Calculated properties

crystal, symmetry, system, method, remark, result, lab value
CaPtZn3, "Cmcm, #63", "(110) slab, 5.1 Å slab", PET-OMAD-S (machine-learned potential), -, surface energy σ 0.9 J m-2, -
NbNiP2, "P63/mmc, #194", -, PBEsol, -, volume 14 Å³ per atom, NbNiP2 (Pnma): volume 13.78 Å³/atom (diffraction)
InTeZr, "P4/nmm, #129", "phosphorus on the tellurium site (P_Te), sublattice concentration 1/8", HSEsol, -, electronic DOS in a window of about ±0.4 eV centered on the Fermi energy 0.378 states/eV per atom, -
Ag7Al, "P-1, #2", "neutral boron interstitial (B_i), 24-atom supercell", LDA, -, electronic DOS in a window of about ±0.4 eV centered on the Fermi energy 0.259 states/eV per atom, -
SrAu2In, P63/mmc, "(10-10) surface, 12.4 Å film", HSE06, -, electronic DOS in a window of about ±0.2 eV centered on the Fermi energy 0.394 states/eV per atom, -
RuPdSi4, R-3m, "Al substituting for Si (4-fold site), 6.25% Al", r2SCAN, -, length of lattice vector a 4.053 Å; c-axis length 19.49 Å; ⟨d⟩ from the doped site to its 4 NNs 2.508 Å; relative variation of the volume per atom 0.303 %, -
ordered BaGa3Si0.5Ge0.5, "Amm2, #38", -, r2SCAN, -, length of lattice vector a 6.604 Å; cell length b 6.615 Å; c-axis length 10.19 Å; ρ_calc 5.919 g cm⁻³; mean nearest-neighbour (NN) spacing 2.762 Å; Ba–neighbour distance averaged over the 18 closest atoms 3.536 Å, -
Li2EuGeS4, I-42m, "(100) surface, 6.5 Å film", HSE06, -, net magnetization 0.9 μB per atom, -
Ca4H12Rh3, "Im-3m, #229", "nitrogen on the hydrogen site (N_H) (1-fold site), sublattice concentration 1/24", rMS-RPBEl, doubtful, electronic DOS in a window of about ±0.4 eV centered on the Fermi energy 0.091 states/eV per atom, -
CaCd2Cs2S4, "C2/m, #12", -, LDA, -, average electron effective mass 0.25 m_0, -
ordered Sr0.5Ca0.5ZrO3, "I-42m, #121", -, PBEsol, -, volume 13 Å³ per atom, -
S2Te, "C2, #5", -, HSE06+D3, -, length of lattice vector a 8.444 Å; cell length b 4.361 Å; c-axis length 4.814 Å; ρ_calc 3.592 g cm⁻³; mean nearest-neighbour (NN) spacing 2.176 Å; conventional unit cell angle β 90.29 deg, -